Calculated properties

## Sc2Ge2S5 (P-3m1, no. 164)
rev-vdW-DF2 results
ΔEf: -1.28 eV/atom

## alpha-cristobalite SiO2 (P4_12_12, no. 92), -1.2% [100] uniaxial strain
non-SCC DFTB (tight binding) results
E_strained − E_unstrained: 0.436 meV atom⁻¹
longitudinal stress in uniaxial tension (+) or compression (−): -0.860 GPa

## Ti5C2N3 (C2/m, no. 12)
GFN1-xTB (tight binding) results
B0: 249 GPa

## BiRuO3 (R3c)
LAK results
remark: doubtful: it includes the strain energy of another functional's geometry
ΔEf: -1.17 eV/atom

## RbNaCO3 (P3m1), -1.5% uniaxial strain along [0001]
HSE06@PBE results
calculated direct band gap: 4.774 eV

## Pb2ZrTiO6 (P4/mmm, no. 123)
DFT-PBE results
remark: doubtful
electron effective mass m*: 0.28 m0

## MgZnO2 (Cm), +1.5% uniaxial strain along [100]
PBE0@PBE results
calculated VBM–CBM gap: 4.30 eV
experiment: MgZnO2 (alloy, P63mc): band gap 4.5 eV (film)

## W2IrPt (Pmm2, no. 25)
DFT-PBEsol results
remark: doubtful: it includes the strain energy of another functional's geometry
ΔEf: -0.29 eV/atom

## Sb2S3, two-dimensional crystal, isotropic in-plane strain of -1%
PET-OMat-S (machine-learned potential) results
remark: without LO-TO splitting
highest optical phonon frequency at Γ: 288 cm⁻¹

## SrMn2Nb2O9 (Cmc2_1, no. 36)
PBE+U results
ΔEf: -2.69 eV/atom

## Y2Sc3N5 (C2/m, no. 12)
MACE-MPA-0+D3(BJ) (machine-learned potential) results
frequency of the lowest Γ-point optical mode (negative values denote imaginary frequencies): 176.6 cm⁻¹

## Ba2Cu3O4Cl2 (I4/mmm), +0.75% shear strain between [001] and [100]
DFT (r2SCAN) results
density of electronic states g(E) within roughly 0.4 eV on either side of the Fermi level: 0.295 states/eV per atom
E_strained − E_unstrained: 0.050 meV atom⁻¹
shear stress σs: 0.111 GPa

## 8H-ZnS (P63mc), +1.5% uniaxial strain along [0001]
DFT-PBE results
E_strained − E_unstrained: 1.426 meV atom⁻¹
longitudinal stress in uniaxial tension (+) or compression (−): 1.715 GPa

## RbTlBi2O4 (C2), -2% uniaxial strain along [100]
HSE06@PBE results
calculated direct band gap: 3.283 eV

## KLiS (P6_3/mmc, no. 194)
DFT (r2SCAN) results
second-order elastic constant C33: 41.42 GPa
second-order elastic constant C44: 20.61 GPa
Hill-averaged Poisson ratio: 0.204
polycrystalline P-wave velocity: 5.555 km s⁻¹
polycrystalline shear wave velocity: 3.387 km s⁻¹
Debye temperature ΘD from the average sound velocity: 393.1 K

## BaCaSn2O6 (P4/mmm, no. 123)
DFT-PBEsol results
ρ_calc: 6.256 g/cm³
nearest-neighbor distance averaged over all atoms: 2.194 Å
cell parameter a: 4.079 Å
length of lattice vector c: 8.148 Å
average distance from the Sn site to its 6 nearest neighbors: 2.039 Å